SiHfCN (Cm)
functional: DFT (r2SCAN)
remark: doubtful
formation energy per atom: -0.61 eV/atom

B2 TiFe
functional: DFT-PBE
formation energy per atom: -0.41 eV/atom
experiment: formation enthalpy = -45 kJ/mol, or -0.2332 eV/atom (298 K, solution calorimetry in liquid Al)

Ni3La7 (P6_3mc), under biaxial strain of +1% in the (10-10) plane
functional: DFT-PBE
cell volume per atom: 29.0 Å3/atom
experiment: unstrained Ni3La7 (P63mc): volume = 28.83 Å³/atom (diffraction)

Ir6LaLuB4 (P6/mmm)
functional: SCAN
D(E) averaged from about 0.4 eV below to about 0.4 eV above EF: 0.326 states/eV per atom